Computed values

magnesium germanium phosphide (MgGeP2) [#122]
functional: MN12-SX
calculated largest energy gap near the Fermi level: 1.989 eV
calculated HOMO-LUMO gap: 1.989 eV
experiment: MgGeP2 (sphalerite, F-43m): band gap = 2.0 eV

orthorhombic Ba2SiO4 [Pnma], Bi substituting for Si, 1 in 4
functional: r²SCAN+rVV10
calculated largest energy gap near the Fermi level: 2.339 eV
calculated HOMO-LUMO gap: 0.911 eV

InSiTe3 [P-31m]
functional: DD-RSH-CAM
calculated largest energy gap near the Fermi level: 1.069 eV
calculated HOMO-LUMO gap: 1.069 eV

CdZn5O6 [C222], neutral Zn vacancy (site 2 of 3), 24-atom cell
functional: HSE06
calculated largest energy gap near the Fermi level: 0.872 eV
calculated HOMO-LUMO gap: 0.843 eV
total spin magnetic moment of the cell: 2 μ_B
maximum local spin moment: 0.465 μ_B

NaCaCoH6 [#216]
functional: WC
calculated largest energy gap near the Fermi level: 1.817 eV
calculated HOMO-LUMO gap: 1.817 eV

KGeO6I [#149]
functional: LDA
calculated largest energy gap near the Fermi level: 2.606 eV
calculated HOMO-LUMO gap: 2.606 eV

Li2HfTeO6 [#146], neutral O vacancy (4-fold site), 70-atom simulation cell
functional: r2SCAN
calculated largest energy gap near the Fermi level: 2.951 eV
calculated HOMO-LUMO gap: 2.951 eV
experiment: undoped Li2HfTeO6 (R3): band gap = 3.98 eV (powder)

zinc sulfide (ZnS) [#156], Se substituting for Zn (site 1 of 8), site fraction 1/24
functional: M06-SX
calculated largest energy gap near the Fermi level: 2.613 eV
calculated HOMO-LUMO gap: 2.613 eV
experiment: undoped ZnS (sphalerite, F-43m): band gap = 3.54 eV (298 K)